According to GFN1-xTB (tight binding), a sheet of Mo2S3Se has an average in-plane Young's modulus of the sheet of 77.84 N/m.

According to SevenNet-0 (machine-learned potential), NbZr3O8 (R-3m) has an elastic stiffness c44 of 120.5 GPa, a VRH Poisson's ratio of 0.322, a longitudinal acoustic velocity (polycrystalline average) of 7.401 km/s, an aggregate shear-wave velocity V_S of 3.791 km/s and a θ_D from elastic constants of 565.1 K.

According to PET-OMAD-S (machine-learned potential), PbSbAsO6 (#149) (biaxial ε_∥ = +1.2%, (0001) plane) has a strain energy of 3.429 meV/atom and a mean in-plane stress σ_∥ (positive = tensile) of 3.267 GPa.

At the PET-OMat-S (machine-learned potential) level, Te2V2O9 (#43) (biaxial ε_∥ = +1.5%, (001) plane) shows a strain energy of 1.032 meV/atom and a mean in-plane stress σ_∥ (positive = tensile) of 0.687 GPa.

According to PBE, AgPd2Sn (#216) has a D(E) averaged from about 0.2 eV below to about 0.2 eV above E_F of 0.414 states/eV per atom and an average electron speed at the Fermi level of 8.844 10⁵ m/s.

According to r²SCAN, alpha-cristobalite germania (#92) (remark: without LO-TO splitting) has a highest-frequency Γ mode without LO–TO splitting of 948 cm-1. Measurements on GeO2 (rutile-type, P42/mnm) find a highest zone-centre phonon of 873 cm⁻¹ (300 K, micro-Raman spectroscopy).

At the MACE-MPA-0 (machine-learned potential) level, FeMnSSe (R3m) shows a volume of 17.5 A^3/atom.

According to r²SCAN, LiFeTiO4 (#74) has a maximum spin magnetic moment on a single atom of 4.090 μ_B.